The (110) surface of ZrTiS2 [P4mm] (4.9 Å film) was studied in RPBE, where its calculated band gap equals 0.00 eV.

alpha-quartz SiO<sub>2</sub>(0001) surface [P3<sub>1</sub>21, #152] (9.1 Å film) was studied in LAK (remark: doubtful: it includes the strain energy of another functional's geometry), where its surface energy equals 2.60 J/m². Experiment gives SiO2 (quartz, P3121) a mean surface energy of 0.78 J/m² (powder).

The (100) surface of CrB-type SrSi [Cmcm] (7.2 Å film) was studied in PET-OMat-S (machine-learned potential), where its surface energy equals 0.78 J/m².

Within HSEsol, HfTiO<sub>4</sub> [P2<sub>1</sub>2<sub>1</sub>2, #18] is found to have a calculated smallest direct gap of 4.325 eV.

Within PET-OMAD-S+D3(BJ) (machine-learned potential), Bi<sub>2</sub>Sb<sub>2</sub>TeSe<sub>5</sub> [Pm, #6] is found to have a shear modulus (Hill average) of 22.34 GPa, a Young's modulus (Hill average) of 57.84 GPa, a highest zone-centre vibration of the computed cell of 193.2 cm⁻¹ and an energy of mixing from BiSbTe3 and BiSbSe3 in the R3m structure of -6.872 meV/atom.

Within r2SCAN+rVV10, a Tc dopant on a Re site in BaSrLiReO<sub>6</sub> [F-43m, #216] (1 in 4) (remark: doubtful: it includes the strain energy of another functional's geometry) is found to have a substitution energy of 1.09 eV.

Within MACE-MPA-0 (machine-learned potential), PbSn<sub>2</sub>SSe<sub>2</sub> [P3m1, #156] is found to have a shear modulus (Hill average) of 18.79 GPa, a Young's modulus (Hill average) of 49.54 GPa, an elastic constant C11 of 70.69 GPa, an elastic constant C12 of 29.66 GPa, an elastic constant C13 of 37.61 GPa and an elastic constant C33 of 58.37 GPa.

Within AM05, Cd<sub>2</sub>Hg<sub>2</sub>SeTe<sub>3</sub>(11-20) surface [P3m1, #156] (6.8 Å film) is found to have an ionization potential of 5.37 eV.

spinel Y<sub>2</sub>ZnSe<sub>4</sub> was studied in PBEsol, where its lattice constant a equals 11.34 Å.

Within PBE, NaCl-type AgCl(110) surface (3.8 Å film) is found to have an ionization potential of 6.02 eV. In the lab, AgCl (Fm-3m) shows an ionisation energy of 6 eV (photoemission threshold).

La<sub>2</sub>WO<sub>6</sub>(11-20) surface [R-3, #148] (12.8 Å film) was studied in r2SCAN (remark: doubtful: it includes the strain energy of another functional's geometry), where its surface energy equals 0.67 J/m².

Within LDA, a Te dopant on a S site in NbPbS<sub>2</sub> [P6<sub>3</sub>/mmc, #194] (1 in 16) is found to have a density of states within about 0.4 eV of the Fermi level of 0.311 states/eV per atom.

GeCSi6 [Pm] was studied in rSCAN, where its density of states within about 0.4 eV of the Fermi level equals 0.069 states/eV per atom.

NiRu(110) surface [P4/mmm, #123] (9.0 Å film) was studied in PET-OMat-S (machine-learned potential), where its surface energy equals 2.45 J/m².

Within PBE, FeRu(110) surface [P4/mmm, #123] (7.3 Å film) (remark: doubtful) is found to have a calculated band gap of 0.00 eV.

ZrS<sub>3</sub> [P2<sub>1</sub>/m, #11] was studied in PBE+D3(BJ), where its density equals 3.844 g/cm³, its mean distance to the nearest neighbour equals 2.338 Å, its lattice constant a equals 5.084 Å, its lattice constant b equals 3.609 Å, its lattice constant c equals 8.891 Å and its β of the conventional cell equals 97.02 °. Experimentally, ZrS3 (P21/m) has a density of 3.66 g/cm³ (monoclinic, 298 K) and a = 5.134, b = 3.636, c = 9.003 Å (powder XRD, on the paper's own axes).

HfZrC<sub>2</sub> [P4/nmm, #129] was studied in PBEsol, where its density of states within about 0.4 eV of the Fermi level equals 0.150 states/eV per atom.

Within PBE+D3, AuInTe<sub>2</sub>(11-20) surface [R3m, #160] (9.1 Å film) is found to have an ionization potential of 4.99 eV.

Within LDA, a nanosheet of In<sub>2</sub>SeS [R3m, #160] (4 layers) (remark: doubtful) is found to have an ionization potential of 5.55 eV.

MnP-type NiSi [Pnma, #62] was studied in PBE, where its density of states within about 0.2 eV of the Fermi level equals 0.258 states/eV per atom.

Within PBEsol, AgCd(11-20) surface [P-6m2, #187] (10.5 Å film) (remark: doubtful) is found to have a density of states within about 0.2 eV of the Fermi level of 0.341 states/eV per atom.

Within LDA, a Bi dopant on a Te site in wurtzite ZnTe [P6<sub>3</sub>mc, #186] (1 in 18) (remark: doubtful) is found to have a net spin moment of the cell of 0.383 μB and a largest spin moment on one atom of 0.106 μB.

Mg<sub>2</sub>ZnO<sub>3</sub> [P-3m1, #164] was studied in HSEsol, where its calculated widest gap near the Fermi level equals 4.577 eV and its calculated gap between filled and empty levels equals 4.577 eV.

Zn<sub>2</sub>HgSeTe<sub>2</sub> [P3m1, #156] was studied in PBE0, where its calculated widest gap near the Fermi level equals 1.312 eV and its calculated gap between filled and empty levels equals 1.312 eV.